Simulation summary

According to r2SCAN meta-GGA, β-tin-type indium antimonide (I-4m2, no. 119) ((001)-plane biaxial strain: +0.5%) has a volume of 28 Å³/atom. In the lab, unstrained InSb (F-43m) shows a volume of 33.85 Å³/atom (diffraction).

At the GFN1-xTB (tight binding) level, Ga6As5Sb (Cm, no. 8) shows a volume of 25 Å³/atom.